HISS run on beta-silver monoiodide (space group P63mc, no. 186), r2SCAN+rVV10 optimized structure finished: calculated smallest direct gap = 2.96 eV [lab value: band gap 2.8 eV]
QSGW run on orthorhombic SrPbO3 (space group Pnma), on the r2SCAN structure finished: calculated smallest direct gap = 2.28 eV [lab value: band gap 1.76 eV (optical)]
DFT (LDA) run on CrNaO6Si2 (space group C2/c, no. 15) finished: calculated smallest direct gap = 1.89 eV
DFT (LDA) run on vacancy-ordered double perovskite rubidium hexabromostannate(IV) (space group Fm-3m, no. 225) finished: calculated smallest direct gap = 0.80 eV